First-principles data

* AlB2-type HfB2 (P6/mmm), +0.75% biaxial strain in the (10-10) plane: HSE06 average volume per atom 10.0 Å3/atom [experiment: unstrained HfB2 (P6/mmm): volume = 9.90 Å³/atom (diffraction)]